How well do first-principles methods describe Li2Th(AsO4)2 (P21/c)?

Volume. Calculations give 13.02 Å³/atom with DFT (r2SCAN). In the lab it is 13.12 Å³/atom (293 K, diffraction).